{"formula": "Cu₃Se₂", "sg": "R32", "xc": "hybrid DFT (HSE06)", "atomic volume [Å3/atom]": 17.1, "lab value": "Cu3Se2 (P-421m): volume = 17.54 Å³/atom (diffraction)"}
{"formula": "PuGe₃", "sg": "P4/mmm", "xc": "HISS", "density of states within about 0.4 eV of the Fermi energy [states/eV per atom]": 0.348, "maximum atom-resolved spin moment [μ_B]": 4.690}
{"formula": "ZrMoWO₈", "sg": "Cm", "xc": "DFT (PBEsol)", "remark": "doubtful", "hole effective mass (harmonic mean over directions) [m₀]": 1.967}
{"formula": "Ca₂Ag", "sg": "P6̄2m", "xc": "r2SCAN-L", "remark": "doubtful: it includes the strain energy of another functional's geometry", "heat of formation [eV atom⁻¹]": -0.20}